Calculations on Bi substituting for Ti in 1T-TiTe2 [P-3m1] (1 in 9) with r2SCAN+D3(BJ) yield a density of states within about 0.4 eV of the Fermi level of 0.420 states/eV per atom.
With MGGAC, we obtain for Al substituting for As in Ta5As2P3 [P-6m2] (1 in 6) a density of states within about 0.4 eV of the Fermi level of 0.288 states/eV per atom.
With r2SCAN-L, we obtain for Ta4AlB10 [P6/mmm, no. 191] a density of states within about 0.4 eV of the Fermi level of 0.262 states/eV per atom.
Calculations on Pt3In2Sb [Cmcm] with r2SCAN meta-GGA yield a density of states within about 0.4 eV of the Fermi level of 0.349 states/eV per atom.
With GGA-PBEsol, we obtain for a Ge atom occupying an In lattice site in Hf3Fe2In3 [P31m, no. 157] (1 in 9) a density of states within about 0.4 eV of the Fermi level of 0.752 states/eV per atom.
Calculations on a Ti atom occupying a Mn lattice site in olivine manganese(III) phosphate (25% Ti) with GGA-PBEsol (remark: not the ground state) yield a density of states within about 0.4 eV of the Fermi level of 0.125 states/eV per atom, a spin polarisation near the Fermi level of 95.70 %, a net spin moment of the cell of 13 μB and a largest spin moment on one atom of 3.837 μB.
Calculations on Ca2AuCu4As3 [P-4m2, no. 115] with GGA-PBEsol yield a density of states within about 0.4 eV of the Fermi level of 0.305 states/eV per atom.
With v2-sregTM, we obtain for the neutral Ag vacancy (5-fold site) in Ca2Ag3Ga4Al [P-4m2, no. 115] (30-atom cell) a density of states within about 0.4 eV of the Fermi level of 0.452 states/eV per atom.
Calculations on a Cd atom occupying an In lattice site (7-fold site) in Pt3In4 [R-3m, no. 166] (1 in 16) with HSE06 hybrid DFT yield a density of states within about 0.4 eV of the Fermi level of 0.340 states/eV per atom.
With HSE06 hybrid DFT, we obtain for Zr2PtNi2 [P4/mbm, no. 127] a density of states within about 0.4 eV of the Fermi level of 0.464 states/eV per atom.
With HSE06 hybrid DFT, we obtain for Mg7Sn [I4/mmm] a density of states within about 0.4 eV of the Fermi level of 0.342 states/eV per atom.
Calculations on Fe substituting for Sn in Cu3Sn [P63/mmc] (1 in 6) with DFT-LDA yield a density of states within about 0.4 eV of the Fermi level of 0.374 states/eV per atom, a spin polarisation near the Fermi level of -28.63 %, a net spin moment of the cell of 2.96 μB and a largest spin moment on one atom of 2.663 μB.
Calculations on Cd substituting for Sn (site 1 of 2) in Ni8AgCu4Sn3 [Pmmm] (1 in 6) with HSE06 hybrid DFT yield a density of states within about 0.4 eV of the Fermi level of 0.279 states/eV per atom.
With GGA-PBEsol, we obtain for Mg2Au4AgZn [P4/mmm, no. 123] a density of states within about 0.4 eV of the Fermi level of 0.273 states/eV per atom.
Calculations on NiCu2Zn3 [P-3m1, no. 164] with r2SCAN-L yield a density of states within about 0.4 eV of the Fermi level of 0.349 states/eV per atom.
With rev-vdW-DF2, we obtain for ordered Hf2TiSi0.5Ge1.5 [Cm, no. 8] a density of states within about 0.4 eV of the Fermi level of 0.644 states/eV per atom.
With DFT-LDA, we obtain for a Ta atom occupying a Nb lattice site in NbMo2CrN4 [P3m1, no. 156] (1 in 4) a density of states within about 0.4 eV of the Fermi level of 0.524 states/eV per atom.
Calculations on LaRh2Cu4 [I4/mmm, no. 139] with vdW-DF3-opt1 yield a density of states within about 0.4 eV of the Fermi level of 0.753 states/eV per atom.
Calculations on a Mn atom occupying a Mo lattice site in MoAl5 [P6322, no. 182] (12.5% Mn) with HSE06 hybrid DFT yield a density of states within about 0.4 eV of the Fermi level of 0.173 states/eV per atom.
Calculations on Mg4Pd3Au [R-3m, no. 166] with HSE06 hybrid DFT yield a density of states within about 0.4 eV of the Fermi level of 0.297 states/eV per atom.
With HSE06 hybrid DFT, we obtain for a Pt atom occupying a Pd lattice site (next to 5 Mn and 9 Pd) in Mn2Pd3 [I4/mmm, no. 139] (6.67% Pt) (remark: not the ground state; doubtful: the cells may differ in a second way, such as a distortion that only some of them made, so their differences needn't come from the stated change) a density of states within about 0.4 eV of the Fermi level of 0.252 states/eV per atom and a spin polarisation near the Fermi level of -15.11 %.
Calculations on an Ag atom occupying a Pd lattice site (site 2 of 3) in PtPd5 [P-6m2, no. 187] (1 in 45) with GGA-PBEsol yield a density of states within about 0.4 eV of the Fermi level of 1.802 states/eV per atom.
Calculations on Ag3Zn3In [P63/m] with rev-vdW-DF2 yield a density of states within about 0.4 eV of the Fermi level of 0.240 states/eV per atom.
With r2SCAN meta-GGA, we obtain for double perovskite Ba2NiOsO6 a density of states within about 0.4 eV of the Fermi level of 0.343 states/eV per atom, a spin polarisation near the Fermi level of 99.36 % and a largest spin moment on one atom of 1.742 μB. Measurements on Ba2NiOsO6 (Fm-3m) find an ordered moment of 2.13 μB (for Ni, 5 K, neutron powder diffraction in 45 kOe).
Calculations on WMo2Al8 [C2/m, no. 12] with GGA-PBEsol yield a density of states within about 0.4 eV of the Fermi level of 0.201 states/eV per atom, a shear modulus (Hill average) of 110.7 GPa, a Young's modulus (Hill average) of 267.4 GPa, a Poisson's ratio (Hill average) of 0.208, a longitudinal speed of sound in a polycrystal of 7.064 km/s and a transverse speed of sound in a polycrystal of 4.288 km/s.
Calculations on the neutral Zn vacancy in Ba3Mg4Zn4 [I-42m, no. 121] (33-atom cell) with HSE06 hybrid DFT yield a density of states within about 0.4 eV of the Fermi level of 0.686 states/eV per atom.
With HSE06 hybrid DFT, we obtain for the neutral Nb vacancy (next to 1 Al, 7 Mo and 6 Nb) in Nb6Mo5Al [C2/m, no. 12] (24-atom cell) a density of states within about 0.4 eV of the Fermi level of 0.616 states/eV per atom.
With r2SCAN meta-GGA, we obtain for a neutral Nb interstitial in Nb2F5 [Im-3m, no. 229] (42-atom cell) (remark: doubtful: the average over energy may be far from the value at the Fermi level itself, and can even change the other way) a density of states within about 0.4 eV of the Fermi level of 0.122 states/eV per atom.
Calculations on a La atom occupying an Y lattice site (next to 2 As and 4 Se) in Y4AsSe3 [I4/mmm, no. 139] (1 in 16) with TM yield a density of states within about 0.4 eV of the Fermi level of 0.428 states/eV per atom.
With vdW-DF2, we obtain for an In atom occupying a Sn lattice site in Pt7Sn [Fm-3m, no. 225] (1 in 4) a density of states within about 0.4 eV of the Fermi level of 1.198 states/eV per atom.
Calculations on the neutral Pt vacancy (site 4 of 4) in Y2Pt9Ag [P4/mmm, no. 123] (24-atom cell) with GGA-PBEsol yield a density of states within about 0.4 eV of the Fermi level of 0.762 states/eV per atom.
With HSE06 hybrid DFT, we obtain for Ca4AgPd3Zn2 [C2] a density of states within about 0.4 eV of the Fermi level of 0.379 states/eV per atom and an energy of mixing from Ca2Pd2Zn and Ca2Ag2Zn in the Immm structure of 4.059 meV/atom.